First-principles data

| Crystal | Space group | Case | Functional | Remark | Result | lab value |
|---|---|---|---|---|---|---|
| PbHg4S5 | I4/mmm | on the lattice of PbCd4S5 | r²SCAN | - | average nearest-neighbour interatomic distance 2.710 angstrom; Hg-site bond length averaged over the 6 nearest neighbours 2.779 angstrom | - |
| orthorhombic GeSiC | Ima2 | - | BEEF-vdW | - | DOS within ~0.2 eV of E_F 0.396 states/eV per atom | - |
| triclinic C₆H₈N₁₀O₁₀ | P1̄ | - | MS0 | - | theoretical minimum vertical band gap 2.757 eV | - |
| trigonal SrMg₂As₂O₈ | P3̄ | - | MACE-MPA-0 (machine-learned potential) | - | cell volume per atom 16.3 Å³ per atom | - |
| TiTaO4 | Pnc2 | - | HSE06 | - | magnetic moment 0.17 μB/atom | - |
| Li2MgSiTe4 | I-4 | - | PBEsol | - | C33 34.59 GPa; C44 13.78 GPa; Hill-averaged Poisson ratio 0.346; polycrystalline longitudinal elastic wave velocity v_l 3.167 km s⁻¹; transverse wave speed c_T in a polycrystalline solid 1.535 km s⁻¹; Debye temperature Θ_D from the average sound velocity 165.0 K | - |
| tetragonal LiAgSO₄ | I4̄ | - | B1WC | - | theoretical minimum vertical band gap 5.041 eV | - |
| orthorhombic lanthanum ruthenium carbide LaRuC₂ | Amm2 | - | RPA@r2SCAN | - | relative energy vs. the Cmcm polymorph 51.64 meV/atom | - |
| rhombohedral Cd-La-Gd-Pd compound Cd₄La₃GdPd₈ | R3̄m | - | PBEsol | - | theoretical VBM–CBM gap 0.00 eV | - |
| tetragonal Zr-Ta-Fe compound ZrTa₂Fe₃ | P4/mmm | spins alternating (100) planes | HSE06 | - | theoretical VBM–CBM gap 0.00 eV | - |
| monoclinic copper tin oxide CuSnO₂ | C2/m | -1.5% biaxial strain in the (010) plane | PBEsol+DMFT | - | largest persistent d-electron local moment in the paramagnet 0.834 Bohr magnetons; max. instantaneous d moment 0.935 Bohr magnetons | - |
| TaNi6Sb | P4/mmm | - | TM | - | DOS within ~0.2 eV of E_F 0.750 states/eV per atom | - |
| trigonal Al-W-Mo compound Al₄W₂Mo₃ | P3̄m1 | - | EAM (force field) | - | bulk modulus B_0 171 GPa | - |
| BeP2 | P21/c | - | r²SCAN | - | cell volume per atom 16.2 Å³ per atom | - |
| rhombohedral potassium thallium lead bromide KTlPb₂Br₆ | R3 | - | PET-OMAD-S (machine-learned potential) | without LO-TO splitting | top zone-centre optical mode 145 cm-1 | - |
| B3 beryllium sulfide | - | +2% biaxial strain in the (001) plane | LDA (VWN) | - | harmonic mean of the directional hole effective masses 0.472 m0 | - |
| Mn2IrN | P-6m2 | - | TASK | doubtful: a missing or small moment may come from starting with too little spin, or none | DOS within ~0.2 eV of E_F 0.996 states/eV per atom; mean carrier speed at the Fermi energy 3.171 10⁵ m/s | - |
| orthorhombic potassium peroxide (KO) | Cmce | +1.5% uniaxial strain along [100] | LDA | - | theoretical minimum vertical band gap 2.642 eV | - |
| BaVS3 | Pm-3m | at 6 GPa | r²SCAN | doubtful | cell volume per atom 20.0 Å³ per atom | BaVS3 (P63/mmc) at ambient pressure: volume = 21.97 Å³/atom (diffraction) |
| hexagonal Sr-Ga-Pb compound Sr₅Ga₅Pb | P6̄m2 | - | PET-MAD-S 1.6 (machine-learned potential) | - | bulk modulus B_0 37 GPa | - |
| trigonal WTiS₂Se₂ | P3m1 | - | optB88-vdW | doubtful: it includes the strain energy of another functional's geometry | formation energy from the elements -0.96 eV/atom | - |
| orthorhombic Pt-Cu compound PtCu | Pmmn | - | LDA | - | theoretical VBM–CBM gap 0.00 eV | - |
| rhombohedral zirconium niobium nitride Zr₃Nb₄N₇ | R3̄m | at 6 GPa | PET-OMat-S (machine-learned potential) | - | cell volume per atom 11.2 Å³ per atom | - |
| ZnPo | F-43m | - | GAM | - | formation energy from the elements -0.16 eV/atom | - |
| cubic Ta-Mo compound TaMo₂ | Fd3̄m | on the lattice of TaV2 | r²SCAN | - | average nearest-neighbour interatomic distance 2.657 angstrom; Mo-site bond length averaged over the 6 nearest neighbours 2.513 angstrom | - |
| CdRhBr6 | R-3 | - | r²SCAN | - | formation energy from the elements -0.69 eV/atom | - |
| cubic potassium vanadium chloride KVCl₆ | F4̄3m | +2% uniaxial strain along [111], other dimensions held | SevenNet-0 (machine-learned potential) | - | strain energy 0.489 meV/atom; uniaxial stress (tension positive) 0.252 GPa | - |
| tetragonal Ti-Ir compound TiIr | P4/mmm | -2.4% uniaxial strain along [001] | OFR2 | - | cell volume per atom 14.6 Å³ per atom | unstrained TiIr (P4/mmm): volume = 15.21 Å³/atom (diffraction) |
| B19 VPt | - | +3.6% uniaxial strain along [100], other dimensions held | PBEsol | doubtful: the average over energy may be far from the value at the Fermi level itself, and can even change the other way | DOS within ~0.2 eV of E_F 1.040 states/eV per atom | - |
| In3IrO | R-3c | - | PBEsol | - | DOS within ~0.2 eV of E_F 0.253 states/eV per atom | - |
| tetragonal Ag-In compound Ag₃In | I4/mmm | -0.8% uniaxial strain along [001] | r²SCAN | - | cell length a 4.225 angstrom; c 8.223 angstrom; ρ 9.918 g/cm3; average nearest-neighbour interatomic distance 2.948 angstrom; shortest In nearest-neighbour distance 2.948 angstrom; longest In bond length in the first coordination shell 2.988 angstrom | - |
| orthorhombic Al₆AsSb₅ | Pmm2 | - | HSE06 | - | theoretical VBM–CBM gap 1.52 eV | - |